CdCu (space group Pnma, orthorhombic)
functional: DFT-r2SCAN
remark: without LO-TO splitting
maximum zone-center phonon frequency (no LO-TO splitting): 185 cm-1

Zn2CdS2Se (space group R3m, rhombohedral)
functional: DFT-PBEsol
remark: without LO-TO splitting
maximum zone-center phonon frequency (no LO-TO splitting): 319 cm-1

BiRb2SbO4 (space group C2, monoclinic), +3% uniaxial strain along [100]
functional: DFT-PBEsol
remark: without LO-TO splitting
maximum zone-center phonon frequency (no LO-TO splitting): 583 cm-1

Al2SrC2 (space group P-3m1, trigonal), +0.5% biaxial strain in the (0001) plane
functional: DFT-r2SCAN
remark: without LO-TO splitting
maximum zone-center phonon frequency (no LO-TO splitting): 580 cm-1

lithium stannate (space group Cmmm, orthorhombic), -1.2% uniaxial strain along [100]
functional: DFT (LDA)
remark: without LO-TO splitting
maximum zone-center phonon frequency (no LO-TO splitting): 650 cm-1

Mn2ZrO6 (space group P-31m, trigonal)
functional: DFT-PBEsol
remark: not the ground state; without LO-TO splitting
maximum zone-center phonon frequency (no LO-TO splitting): 753 cm-1

Rh2Re (space group Immm, orthorhombic)
functional: PET-OMat-S (machine-learned potential)
remark: without LO-TO splitting
maximum zone-center phonon frequency (no LO-TO splitting): 232 cm-1

Cu2MgTe2 (space group R-3m, rhombohedral)
functional: DFT-r2SCAN
remark: without LO-TO splitting
maximum zone-center phonon frequency (no LO-TO splitting): 278 cm-1

KSe8 (space group I-4m2, tetragonal)
functional: DFT-PBEsol
remark: without LO-TO splitting
maximum zone-center phonon frequency (no LO-TO splitting): 281 cm-1

NiAu (space group Pm-3m, cubic)
functional: DFT-PBEsol
remark: without LO-TO splitting
maximum zone-center phonon frequency (no LO-TO splitting): 210 cm-1

SnLa2CaO6 (space group R3, rhombohedral)
functional: DFT-r2SCAN
remark: without LO-TO splitting
maximum zone-center phonon frequency (no LO-TO splitting): 639 cm-1

zinc-blende GaAs (space group F-43m), +2.25% shear strain between [110] and [001]
functional: vdW-DF3-opt1
remark: without LO-TO splitting
maximum zone-center phonon frequency (no LO-TO splitting): 265 cm-1
observed: unstrained GaAs (F-43m): highest zone-centre phonon 269 cm⁻¹ (far-infrared ellipsometry)

Ga2CoNb (space group P4/mmm, tetragonal), on the lattice of VCoGa2
functional: DFT-r2SCAN
remark: without LO-TO splitting
maximum zone-center phonon frequency (no LO-TO splitting): 301 cm-1

cubic perovskite SrFeO3 (space group Pm-3m), +1.5% uniaxial strain along [001]
functional: DFT-HSE06
remark: without LO-TO splitting
maximum zone-center phonon frequency (no LO-TO splitting): 536 cm-1
observed: unstrained SrFeO3 (cubic perovskite, Pm-3m): highest zone-centre phonon 559 cm⁻¹ (300 K, far-infrared ellipsometry)

Ag4Al3 (space group Immm), +2% biaxial strain in the (001) plane
functional: DFT-PBEsol
remark: without LO-TO splitting
maximum zone-center phonon frequency (no LO-TO splitting): 292 cm-1

PbCdCu2S4 (space group I-42m, tetragonal)
functional: DFT-r2SCAN
remark: without LO-TO splitting
maximum zone-center phonon frequency (no LO-TO splitting): 302 cm-1

iron disilicide (space group P4_2/mnm, tetragonal)
functional: DFT-r2SCAN
remark: without LO-TO splitting
maximum zone-center phonon frequency (no LO-TO splitting): 516 cm-1

Mn7Co (space group Fm-3m, cubic)
functional: DFT-PBEsol
remark: without LO-TO splitting
maximum zone-center phonon frequency (no LO-TO splitting): 295 cm-1

titanite-type CaGe2O5 (space group C2/c, monoclinic)
functional: DFT-PBEsol
remark: without LO-TO splitting
maximum zone-center phonon frequency (no LO-TO splitting): 841 cm-1

MgSc2Pd3 (space group P4/mmm), at 2.5 GPa
functional: DFT-HSE06
remark: without LO-TO splitting
maximum zone-center phonon frequency (no LO-TO splitting): 288 cm-1

HfSc2MgO6 (space group R3, rhombohedral)
functional: DFT-PBEsol
remark: without LO-TO splitting
maximum zone-center phonon frequency (no LO-TO splitting): 663 cm-1

ZrGaAl2 (space group I4/mmm)
functional: rVV10
remark: without LO-TO splitting
maximum zone-center phonon frequency (no LO-TO splitting): 289 cm-1

ordered Zn0.5Hg0.5Se (space group Cm, monoclinic)
functional: DFT (LDA)
remark: without LO-TO splitting
maximum zone-center phonon frequency (no LO-TO splitting): 220 cm-1

InAuTe4 (space group C2/m, monoclinic), +3% biaxial strain in the (001) plane, other dimensions held
functional: DFT-r2SCAN
remark: without LO-TO splitting
maximum zone-center phonon frequency (no LO-TO splitting): 185 cm-1

AlCu2Ti (space group Fm-3m, cubic)
functional: vdW-DF3-opt2
remark: without LO-TO splitting
maximum zone-center phonon frequency (no LO-TO splitting): 289 cm-1

In2Ga2P3Bi (space group Cmm2, orthorhombic)
functional: DFT-r2SCAN
remark: without LO-TO splitting
maximum zone-center phonon frequency (no LO-TO splitting): 317 cm-1

open-framework silicon (Si24), -1% biaxial strain in the (010) plane
functional: DFT-PBEsol
remark: without LO-TO splitting
maximum zone-center phonon frequency (no LO-TO splitting): 538 cm-1
observed: unstrained Si (diamond, Fd-3m): highest zone-centre phonon 521 cm⁻¹ (Raman scattering)

HfAuIn (space group F-43m)
functional: DFT-PBEsol
remark: without LO-TO splitting
maximum zone-center phonon frequency (no LO-TO splitting): 163 cm-1

RhKF6 (space group R-3, rhombohedral), at 5 GPa
functional: PET-OMat-S (machine-learned potential)
remark: without LO-TO splitting
maximum zone-center phonon frequency (no LO-TO splitting): 625 cm-1

spinel titanium disulfide, +6.75% shear strain between [110] and [001]
functional: PET-OMat-S (machine-learned potential)
remark: without LO-TO splitting
maximum zone-center phonon frequency (no LO-TO splitting): 372 cm-1

NbAsP (space group C2/m, monoclinic), +3.6% shear strain between [001] and [010]
functional: SevenNet-0 (machine-learned potential)
remark: without LO-TO splitting
maximum zone-center phonon frequency (no LO-TO splitting): 288 cm-1

BiAlNb6 (space group Pm-3, cubic)
functional: DFT-HSE06
remark: without LO-TO splitting
maximum zone-center phonon frequency (no LO-TO splitting): 268 cm-1